Computed values

titanium vanadium germanide TiVGe4 [#22] by TM => atomic volume 14.8 A^3/atom
SnGeSeTe [#99] by WC => E_form -0.30 eV/atom
MoRuNi2 intermetallic [#119] by r2SCAN+rVV10 => atomic volume 12.4 A^3/atom
Ag2HgSiSe4 [#121], +4.5% [110]/[001] shear strain by HSE => calculated minimum direct band gap 0.991 eV, strain energy per atom 3.422 meV atom⁻¹, shear component of the stress tensor 0.928 GPa
TmBi2O4Br [#123], biaxially strained by +0.75% in the (001) plane by HISS => net magnetic moment μ 0.25 μB per atom
ScCuSTe [C2/m] by SevenNet-l3i5+D3(BJ) (machine-learned potential) => ΘD (elastic) 257.4 K
GaAl2B2As5 [#160], in the InAl2B2As5 lattice by HSE => calculated bandgap 0.88 eV
TiNi4Al5 [P4/mmm], on the lattice of CoNi4Al5 by LDA => mean density of states in a window of roughly ±0.2 eV centred on EF 0.437 states/eV per atom
manganese rhodium telluride MnRhTe [#216] by GGA-PBEsol => bulk modulus B0 128 GPa
BaAgZnIn [R3m] by HSE => minimum optical phonon frequency ω_min at the Γ point (imaginary modes negative) 57.09 cm⁻¹
Ta4SnC2As [P-6m2] by SOGGA => mean density of states in a window of roughly ±0.2 eV centred on EF 0.389 states/eV per atom
Sr2OI2 [#72] by WC => atomic volume 30.7 A^3/atom [experimental value: volume = 31.09 Å³/atom (173 K, diffraction)]
RbCuS [P63/mmc] by vdW-DF2 => minimum optical phonon frequency ω_min at the Γ point (imaginary modes negative) 56.55 cm⁻¹
LaInCN2O2 [#156], in the LaYCN2O2 lattice by PBE0 => calculated bandgap 3.93 eV
cadmium aluminum indium sulfide CdAlInS4 [#82] by LDA+SOC (remark: doubtful: it includes the strain energy of another functional's geometry) => E_form -0.75 eV/atom
Li2CdSnTe4 [I-42m] by PET-OMat-S (machine-learned potential) => atomic volume 33.7 A^3/atom
HfTi3N2 [Imma] by LDA => mean density of states in a window of roughly ±0.4 eV centred on EF 0.520 states/eV per atom
barium calcium copper phosphide BaCaCu2P2 [#164] by GGA-PBEsol => E_form -0.84 eV/atom
Ba2LaNbO6 [C2/m], +2% uniaxial strain along [010] by r2SCAN+D3(BJ) => calculated minimum direct band gap 3.705 eV
yttrium scandium indium nitride Y2ScInN4 [#47] by GGA-PBEsol => harmonic mean of the directional hole effective masses 0.412 m_e, Voigt–Reuss–Hill shear modulus 119.4 GPa, VRH-averaged elastic modulus E 292.4 GPa, Poisson's ratio νH in the Hill approximation 0.224, aggregate compressional wave velocity VP 7.361 km s⁻¹
Fe2Ga3 intermetallic [#164] by GGA-PBEsol => elastic stiffness c13 41.89 GPa, elastic stiffness c33 312.2 GPa, elastic stiffness c44 54.45 GPa, maximum local spin moment 1.957 μB, Poisson's ratio νH in the Hill approximation 0.284, aggregate compressional wave velocity VP 5.223 km s⁻¹
Na2AcYTe3S [#6] by r²SCAN => harmonic mean of the directional hole effective masses 0.506 m_e, max. Γ phonon freq. (computed cell) 219.3 cm⁻¹, excess enthalpy over a mechanical mixture of P2/m Na2AcYS4 and P2/m Na2AcYTe4 35.95 meV atom⁻¹
Rb2TeS2 [Cmc21], +2% biaxial strain in the (001) plane by PET-OMAD-S+D3(BJ) (machine-learned potential) => strain energy per atom 3.578 meV atom⁻¹, avg. in-plane stress (+ = tension) 0.965 GPa
francium gold copper selenide FrAu2CuSe2 [#12], ε_[010] = +2%, uniaxial by DSH => calculated bandgap 3.03 eV
magnesium rhodium carbide Mg2Rh6C [#225] by SCAN+rVV10 => mean density of states in a window of roughly ±0.2 eV centred on EF 0.638 states/eV per atom
WRuIrCo intermetallic [#47] by HSE => E_form 0.00 eV/atom
Ba5RaAs3I3 [Cm] by HSE => calculated bandgap 1.90 eV
MoPt3 intermetallic [#221], in the CrPt3 lattice by LAK => calculated bandgap 0.00 eV
TiHf4 intermetallic [#166] by GGA-PBEsol (remark: without LO-TO splitting) => highest optical phonon frequency at Γ 159 cm⁻¹
NbPd2Cu intermetallic [#123] by PET-OMat-S (machine-learned potential) => minimum optical phonon frequency ω_min at the Γ point (imaginary modes negative) 71.18 cm⁻¹
In2Ga2PAs3 [R3m], at 1 GPa by r²SCAN => calculated bandgap 0.28 eV
magnesium cadmium mercury selenide MgCdHg2Se4 [#121], ε_[100] = -1.6%, uniaxial by PBEsol+D3(BJ) (remark: doubtful: the gap is so narrow that the bands may be crossed or inverted) => calculated bandgap 0.11 eV